First-principles data

WC run on MoWO5 (space group I4mm) finished: electronic density of states near the Fermi level (within about 0.2 eV) = 0.389 states/eV per atom
DFT-r2SCAN run on BaSrZr2O6 (space group P4/mmm) (remark: doubtful) finished: hole effective mass (harmonic mean over directions) = 1.276 m_0
DFT-r2SCAN run on wurtzite AlP (space group P63mc) (remark: without LO-TO splitting) finished: highest phonon wavenumber at q = 0 (without LO–TO splitting) = 439 cm^-1
SevenNet-l3i5 (machine-learned potential) run on LaPO4 (space group Cmcm) finished: formation energy per atom = -2.68 eV/atom [measured: LaPO4 (P21/c): formation enthalpy -1994 kJ/mol (powder, 298 K, oxide melt solution calorimetry)]